Compound, Symmetry, Case, Functional, V/N [A^3/atom], expt.
hexagonal Ni2In, -, -, DFT-r2SCAN, 13.7, volume 13.56 Å³/atom (diffraction)
ordered Ta0.5Nb0.5P, "Imm2, No. 44", biaxially strained by +1% in the (010) plane, DFT (LDA), 15.5, -
TiHfO4, F-43m, -, DFT-PBEsol, 26.9, -
TiNb3C2N2, P3m1, +0.5% biaxial strain in the (0001) plane, PET-OMat-S (machine-learned potential), 11.3, -